Simulation summary

Formula; Symmetry; System; Theory; Remark; ω_max(Γ) [cm-1]; experiment
WPtAg; P4/nmm, no. 129; +2.4% biaxial strain parallel to (001), zero out-of-plane strain; HSE06; without LO-TO splitting; 213; -
In4SSeTe4; Pm, no. 6; -; r²SCAN+D3(BJ); without LO-TO splitting; 256; -
KLiCu2Br4; I222, no. 23; -; PBEsol; without LO-TO splitting; 304; -
SrCo2In2; I4/mmm, no. 139; in the unit cell of SrIr2In2; PET-OMat-S (machine-learned potential); without LO-TO splitting; 206; -
Cs2PoI6; I4/m, no. 87; ε_biax = +1.5% in the (001) plane; r2SCAN; without LO-TO splitting; 137; -
1T-silicon ditelluride; -; uniaxial strain ε = +2% along [11-20]; LDA; without LO-TO splitting; 302; -
L21 CrCo2Al; -; ε_biax = +2% in the (001) plane; HSE06; "doubtful: the cell isn't fully relaxed; without LO-TO splitting"; 311; -
ZrWGe; P-62m, no. 189; -; PBEsol; without LO-TO splitting; 285; -
Ba2HfO4; I4/mmm, no. 139; -; r2SCAN; without LO-TO splitting; 544; -
CsIn2; Imma; -; PBEsol; without LO-TO splitting; 114; -
Ba2LaRuO6; R-3, no. 148; -; r2SCAN; "not the ground state; without LO-TO splitting"; 740; -
HgInI; F-43m, no. 216; -; r2SCAN; without LO-TO splitting; 60; -
lutetium orthoborate; Pmmn, no. 59; -; r2SCAN; without LO-TO splitting; 1470; -
RbTcF6; Fm-3m, no. 225; -; SevenNet-0 (machine-learned potential); without LO-TO splitting; 586; -
Nb2CrCu; Fm-3m, no. 225; -; PBEsol; without LO-TO splitting; 243; -
SrAg5; F-43m, no. 216; at 1.5 GPa; PBEsol; without LO-TO splitting; 239; -
Na2MgZrSe4; P2/m, no. 10; +1% biaxial strain parallel to (010), zero out-of-plane strain; PBEsol; without LO-TO splitting; 268; -
SnGe; P3m1, no. 156; at 3 GPa; PBEsol; without LO-TO splitting; 246; -
La2Rh2Ag; P2/m, no. 10; ε_biax = -2.4% in the (001) plane; PBEsol; "doubtful: it relaxed to a cell whose proportions differ from the given one's by over 8%; without LO-TO splitting"; 162; -
VCu3; Pm-3m; -; WC; without LO-TO splitting; 265; -
HfSeTe; P3m1; at 4.5 GPa; rVV10; without LO-TO splitting; 205; -
HfPtS2Se2; C2/m, no. 12; -; rVV10; without LO-TO splitting; 294; -
MgAgInTe3; Cm, no. 8; in the unit cell of MgAgGaTe3; PET-OMat-S (machine-learned potential); without LO-TO splitting; 270; -
Ga2In2TeS3Se2; P1, no. 1; -; HSE06; without LO-TO splitting; 387; -
monocalcium gallate; Fd-3m, no. 227; -; BEEF-vdW; without LO-TO splitting; 668; -
Y2SnTe4; C2/m; -; MACE-MPA-0 (machine-learned potential); without LO-TO splitting; 169; -
GaCoF6; R-3, no. 148; -; r2SCAN; "doubtful: the run may have ended in a false, metastable or unconverged electronic or spin state; without LO-TO splitting"; 641; -
CaC2-type barium dioxide; -; ε_biax = -4.5% in the (110) plane; PBEsol; without LO-TO splitting; 958; unstrained BaO2 (I4/mmm): highest zone-centre phonon 843 cm⁻¹ (powder, Raman)
Cs2HgF5; P4/mmm; -; LDA; without LO-TO splitting; 475; -
HfV3N4; Pmm2; -; PBEsol; without LO-TO splitting; 735; -
stannic fluoride; I-43m, no. 217; -; r²SCAN+D3(BJ); without LO-TO splitting; 603; -
ScPtCd; I4mm, no. 107; -; PBEsol; without LO-TO splitting; 256; -